First-principles data

PBEsol gives Cu2Y2TeS3 (space group Cm) a density of 5.202 g/cm³, a mean distance to the nearest neighbour of 2.439 Å, a lattice constant a of 14.41 Å, a lattice constant b of 3.912 Å, a lattice constant c of 6.778 Å and a β of the conventional cell of 118.0 °.

HSE06 gives BeCs4P2 (space group R-3m) a volume of 41 Å³/atom.

vdW-DF-cx gives ZnSr2As2 (space group P3m1) an energy of formation of -0.9 eV/atom.

GAM predicts that Ta2O5 (tantalum pentoxide) (space group Pmmn) (+3% uniaxial strain along [010]) has a theoretical smallest direct gap of 3.240 eV. In the lab, unstrained Ta2O5 (Amm2) shows a band gap of 4.0 eV (powder, diffuse reflectance).

PBEsol predicts that TiBa6O8 (space group Fm-3m) has an elastic constant C44 of 40.20 GPa, a Poisson's ratio (Hill average) of 0.283, a longitudinal speed of sound in a polycrystal of 5.010 km/s, a transverse speed of sound in a polycrystal of 2.758 km/s and an elastic Debye temperature of 339.6 K.

r2SCAN predicts that rhombohedral lanthanum aluminate (space group R-3c) (+2.4% uniaxial strain along [1-100]) has a mean transverse strain of -0.531 %.

HSE06 gives Mg2Zn3Al (space group R-3m) (-1.6% biaxial strain in the (0001) plane) (remark: without LO-TO splitting) a top optical phonon of 327 cm-1.

PET-OMat-S (machine-learned potential) predicts that LiInS2 (space group P3m1) has an energy of formation of -0.9 eV/atom.

r2SCAN gives Ga5Al3P8 (space group P3m1) an energy of formation of -0.6 eV/atom.

HSE06 predicts that Li6PO5Br (space group F-43m) (on the lattice of Li6PO5Cl) has a theoretical smallest direct gap of 7.121 eV.

LDA gives LiGeNO (space group Pmmn) (remark: doubtful: it includes the strain energy of another functional's geometry) an energy of formation of -1.4 eV/atom.

PBEsol gives Ca2GeSi (space group Amm2) (remark: without LO-TO splitting) a top optical phonon of 307 cm-1.

HSE06 predicts that Pb2BeMgAs4 (space group I-4) has a mean electron mass of 0.04 m_e.

WC gives AuAgSr2AsPO8 (space group Amm2) a volume of 14 Å³/atom.

PBEsol gives NbLa2KO6 (space group C2/m) a lowest optical phonon at the zone centre (negative if imaginary) of 93.51 cm⁻¹.

OFR2 predicts that InMg3N (space group Pm-3m) has a density of states within about 0.2 eV of the Fermi level of 0.293 states/eV per atom.

PBEsol predicts that AlInCu6 (space group P-6m2) has a phonon-limited resistivity at 300 K of 5 μΩ cm.

optB88-vdW predicts that Cd2Cs2SSe2 (space group C2/m) has a theoretical smallest direct gap of 1.286 eV.

WC predicts that La2CoNi5Cu4 (space group Cmmm) has a theoretical band gap of 0.0 eV.

r2SCAN predicts that zinc-blende magnesium selenide (+2.4% biaxial strain in the (111) plane) has a static permittivity of 7.

AM05 predicts that Ag2Si (space group R-3m) (on the lattice of Li2Si) has a density of states within about 0.2 eV of the Fermi level of 0.242 states/eV per atom.

OFR2 gives PdPtSr2 (space group Fm-3m) (remark: doubtful) a mean Fermi velocity of 4.511 10⁵ m/s.

HSE06+D3(BJ) gives InSBr (space group P3m1) a theoretical band gap of 3.3 eV.

AM05 predicts that GaCaBa2O (space group P4/mmm) (remark: doubtful: the cell and its end members may not have kept one structure) has an energy of mixing from Ca3GaO and Ba3GaO in the Pm-3m structure of 13.85 meV/atom.

MGGAC predicts that AuCs4I2Cl (space group P2/m) (remark: doubtful) has a hole mass (harmonic mean over directions) of 2.227 m_e.

r2SCAN gives Co10SiGe (space group Imm2) a mean distance from Ge to its 12 nearest neighbours of 2.502 Å.

HISS gives TaIrGe (space group F-43m) (-1% biaxial strain in the (110) plane) a theoretical band gap of 1.8 eV. Measurements on unstrained TaIrGe (cubic half-Heusler (LiAlSi-type), F-43m) find a band gap of 1.64 eV (ceramic, 300 K, UV-vis diffuse reflectance).

PBEsol gives NiAgTe (space group P4/nmm) an elastic constant C33 of 163.9 GPa, an elastic constant C44 of 10.65 GPa, a Drude plasma energy (mean over directions) of 4.365 eV, a Drude plasma energy (in the basal plane) of 4.504 eV, a Drude plasma energy (along c) of 4.073 eV and a resistivity times mean free path, ρλ (mean over directions) of 13.34 10⁻¹⁶ Ω m².

HSE06 predicts that Ca2VAsO7 (space group Cm) (+0.5% uniaxial strain along [100]) has a theoretical smallest direct gap of 5.405 eV.

LDA gives VWTa2S8 (space group Pmm2) a density of states within about 0.4 eV of the Fermi level of 0.578 states/eV per atom, a spin polarisation near the Fermi level of -0.51 % and a largest spin moment on one atom of 0.336 μB.

PBEsol predicts that NiCdLa4O4 (space group Cmmm) (remark: doubtful: the cell and its end members may not have kept one structure) has an energy of mixing from La2CdO2 and La2NiO2 in the I4/mmm structure of 20.79 meV/atom.

PET-MAD-S 1.6 (machine-learned potential) gives SnCu2Mg4Ge (space group P-6m2) an elastic constant C44 of 25.75 GPa, a Poisson's ratio (Hill average) of 0.323, a longitudinal speed of sound in a polycrystal of 4.382 km/s, a transverse speed of sound in a polycrystal of 2.239 km/s and an elastic Debye temperature of 281.6 K.